With GGA-PBEsol, we obtain for NiSi2 [Fm-3m] (at 15 GPa) a density of states within about 0.2 eV of the Fermi energy of 0.285 states/eV per atom, a mean Fermi speed of 6.072 10⁵ m/s, a direction-averaged Drude plasma frequency of 5.357 eV and a direction-averaged ρλ of 13.14 10⁻¹⁶ Ω m². Experiment gives NiSi2 (Fm-3m) at ambient pressure a plasma energy of 4.6 eV.
With GGA-PBEsol, we obtain for Cu1 Pt3 [P$\bar{6}$m2, #187] (in the unit cell of Ru$_{3}$Cu) a mean nearest-neighbour (NN) spacing of 2.548 Å and a mean Pt-site bond distance (CN = 12) of 2.661 Å.
With PBEsol0, we obtain for zinc-blende GaP [F-43m] (+1.5% biaxial strain in the (001) plane, other dimensions held) a calculated smallest valence-to-conduction band gap at the same k-point of 3.150 eV. As measured, unstrained GaP (zincblende, F-43m) has a smallest direct gap of 2.8 eV (0 K).
Calculations on In2 Zn1 [Fm$\bar{3}$m, #225] with r²SCAN yield a cell volume per atom of 23 Å3/atom.
Calculations on ordered Ge$_{0.5}$Si$_{0.5}$O$_{2}$ [I$\bar{4}$, #82] with GGA-PBEsol yield a second-order elastic constant C$_{33}$ of 63.26 GPa, a second-order elastic constant C$_{44}$ of 21.40 GPa, a VRH Poisson's ratio of 0.157, a longitudinal sound speed in the polycrystalline material of 4.395 km/s, a polycrystalline shear wave velocity of 2.803 km/s and a Debye characteristic temperature from elastic data of 368.1 K.
Calculations on Au1 In2 Sn1 [P$\bar{6}$m2, #187] with r²SCAN+SOC (remark: doubtful) yield a mean Fermi speed of 9.812 10⁵ m/s.
Calculations on zinc-blende GaAs [F-43m] (at 1.5 GPa) with Tersoff (force field) yield a cell volume per atom of 22 Å3/atom. Experiment gives GaAs (F-43m) at ambient pressure a volume of 22.59 Å³/atom (diffraction).
With GGA-PBEsol, we obtain for hcp zinc [P6$_{3}$/mmc, #194] (at 12 GPa) (remark: doubtful) a mean Fermi speed of 14.12 10⁵ m/s.